Simulation summary

We ran PET-OMat-S (machine-learned potential) on iridium diboride (Pmmn) (under an applied pressure of 15 GPa) and found that its volume is 9.0 Å³/atom.

When Ni2CdZn2Se5 (I-4m2) is calculated with DFT (PBEsol), the volume is 21.6 Å³/atom.

When NaInGa4Se8 (P-42m) (keeping the CuInGa4Se8 lattice) is calculated with hybrid DFT (HSE06), the calculated band gap is 1.69 eV.

We ran DFT (r2SCAN) on ordered LaPd2Ga0.5Al1.5 (P-4m2) (uniaxial strain ε = -3.6% along [001]) and found that its volume is 19.6 Å³/atom.

We ran DFT (PBEsol) on Sn2Cu5S7 (C2) (-1.2% isotropic strain within the (100) plane) and found that its volume is 19.0 Å³/atom. Experimentally, unstrained Sn2Cu5S7 (C2) has a volume of 19.59 Å³/atom (293 K, diffraction).

We ran hybrid DFT (HSE06) on ZnSbP (P3m1) and found that its density of states within about 0.2 eV of the Fermi level is 0.274 states/eV per atom and its mean Fermi velocity is 10.07 10⁵ m/s.

We ran rVV10 on C7H6N4Se (P-1) and found that its lowest optical phonon at the zone centre (negative if imaginary) is 35.88 cm⁻¹.

When BaGe3O4 (P-62c) (+0.8% biaxial strain in the (10-10) plane) is calculated with hybrid DFT (HSE06), the calculated band gap is 3.13 eV.

We ran MACE-MPA-0 (machine-learned potential) on CaTa2O6 (P4/mmm) and found that its volume is 13.8 Å³/atom. When CaTa2O6 (Pnma) is measured, the volume is 12.41 Å³/atom (diffraction).

We ran hybrid DFT (HSE06) on BaCaMnO4 (I4mm) (uniaxial strain ε = +1.5% along [001]) and found that its calculated band gap is 2.18 eV.

We ran PET-MAD-S 1.6 (machine-learned potential) on CuAu3Ag2In4Sn2 (Amm2) and found that its formation energy is -0.11 eV/atom.

When Ru5NiSi6 (C2/m) (+2% strain along [010], no Poisson relaxation) is calculated with DFT (PBEsol), the density of states within about 0.4 eV of the Fermi level is 0.438 states/eV per atom, the energy relative to the unstrained cell is 5.078 meV/atom and the uniaxial stress, positive in tension is 6.799 GPa.